Calculated properties

Calculations on Ta2Pb in I4/mmm with HSE06 yield a V/N of 19.6 Å³ per atom.
With r2SCAN, we obtain for triclinic ordered Pd₅Se₀.₅S₃.₅ in #1 (uniaxial strain ε = -1% along [010]) a V/N of 17.1 Å³ per atom.
Calculations on tetragonal ZrRuCoGe in #129 with r2SCAN yield a V/N of 14.4 Å³ per atom.
Calculations on CsCl-type AgLi in #221 with MACE-MPA-0 (machine-learned potential) yield a V/N of 16.1 Å³ per atom. In experiments on it, the volume is 15.90 Å³/atom (diffraction).